First-principles data

MgCuGe (space group P4/nmm, #129) | r2SCAN meta-GGA | shear modulus G: 41 GPa | Young's modulus E: 105 GPa
Mg6CdO7 (space group R-3m) | r2SCAN meta-GGA | density: 4.47 g/cm3 | decomposition energy (negative if stable): 30 meV per atom | atomisation energy per atom: 4.93 eV atom⁻¹
monoclinic Cu₂SiS₃ | DD-r2SCANH with spin-orbit coupling | theoretical band-gap energy: 2.51 eV; vs experimental value: band gap = 2.56 eV (powder)
YInO2 (space group R-3m) | r2SCAN+rVV10 | magnetic moment per atom: 0.00 Bohr magnetons per atom
Mg₅TeSe₃S (space group R3m, #160) | r2SCAN+rVV10 | density: 4.13 g/cm3 | decomposition energy (negative if stable): 43 meV per atom | atomisation energy per atom: 3.66 eV atom⁻¹
Mn₈AlSi₇N₁₆ (space group I-4, #82) | r2SCAN meta-GGA | bulk modulus K: 191 GPa
MgIn₂SiAs₄ (space group I-42m, #121), neutral missing Mg atom, Mg-rich | r2SCAN meta-GGA | defect formation energy: 3.65 eV
cesium nitrate (space group R3m, #160), (12-32) slab | r2SCAN meta-GGA (remark: perhaps lowered by a distortion) | surface energy σ: 0.19 J m-2
NiAuSn2 (space group P-3m1) | r2SCAN meta-GGA | bulk modulus K: 110 GPa
Zr₅TlC₄Sb (space group P-6m2, #187) | r2SCAN meta-GGA | magnetic moment per atom: 0.00 Bohr magnetons per atom
AgAu2Sc2InO6 (space group C2/m) | HSEsol | magnetic moment per atom: 0.00 Bohr magnetons per atom
Ba₄Ga₆As₁₂Te (space group I-43m, #217) | HSE06 hybrid DFT | theoretical band-gap energy: 0.58 eV
Li₆SrCa₃P₂N₈ (space group P2₁/c, #14) | HSEsol | ΔE_f: -0.97 eV atom⁻¹
Rb₂MgZn₂Si₂H₁₀ (space group C2/m, #12) | HSE06 hybrid DFT | theoretical band-gap energy: 2.82 eV
MgPt₅Ag₂ (space group P2/m, #10) | r2SCAN meta-GGA | density: 16.11 g/cm3 | decomposition energy (negative if stable): 46 meV per atom | atomisation energy per atom: 4.77 eV atom⁻¹ | density of states at the Fermi level: 0.61 per eV per atom
LuScAl₂O₆ (space group Pmn2₁, #31) | HSE06 hybrid DFT | ΔE_f: -3.42 eV atom⁻¹
Rb₂MnTeO₆ (space group P-3m1, #164) | r2SCAN+U | Wulff-averaged surface energy: 0.28 J m-2 | percentage area of the main crystallographic form in the equilibrium habit: 83 % | flatness of the equilibrium crystal shape: 1 | elongation of the equilibrium morphology: 4.86 | E_f of a 5 nm nanoparticle: -1.589 eV atom⁻¹
Ba₂Be₂HfO₆ (space group R-3m, #166) | r2SCAN meta-GGA | magnetic moment per atom: 0.00 Bohr magnetons per atom
YAl₃Te₆ (space group P-31c, #163), (2-1-11) slab | r2SCAN+rVV10 | surface energy σ: 0.39 J m-2
Li15CuAl16O32 (space group R-3m) | HSE06 hybrid DFT | ΔE_f: -2.77 eV atom⁻¹
ZrPdAgAu (space group Pmn21), (010) surface | r2SCAN meta-GGA | work function: 4.39 eV
Ni₃₀OsSi₉ (space group Cm, #8) | r2SCAN meta-GGA | V/N: 10.6 Å^3/atom
CdSn₄Se₅ (space group P3m1, #156) | r2SCAN+rVV10 | ΔE_f: -0.47 eV atom⁻¹
AlV2O4 (space group Fd-3m) | r2SCAN meta-GGA | decomposition energy (negative if stable): -44 meV per atom
lanthanum borate (space group C2/c, #15) | an estimate of Ce³⁺'s light (r2SCAN+U ΔSCF and a learned potential's force constants, scaled to measurement) | predicted energy of the 5d–4f luminescence of Ce³⁺: 3.31 eV
LaPd₃Si (space group P4/nmm, #129) | r2SCAN meta-GGA | magnetic moment per atom: 0.00 Bohr magnetons per atom
LaZn₃Al₂ (space group Cmmm, #65) | r2SCAN meta-GGA | ΔE_f: -0.37 eV atom⁻¹
U₄Zr₅C₉ (space group P-3m1, #164) | r2SCAN meta-GGA | shear modulus G: 123 GPa | Young's modulus E: 299 GPa
molybdenum borocarbide (space group Cmcm, #63), (010) slab | r2SCAN meta-GGA (remark: on (010), C next to Mo, H to C) | E_FS(CH₄ dissociation, adjacent fragments, r²SCAN): 0.46 eV
Ba₂Ti₄O₇N (space group I4/mmm, #139) | r2SCAN meta-GGA | shear modulus G: 86 GPa | Young's modulus E: 219 GPa
CaNi₄B₄ (space group P4₂/n, #86), (130) slab, no spin | r2SCAN meta-GGA | work function: 4.09 eV
CaTh2N3F (space group R-3m) | r2SCAN+rVV10 | magnetic moment per atom: 0.00 Bohr magnetons per atom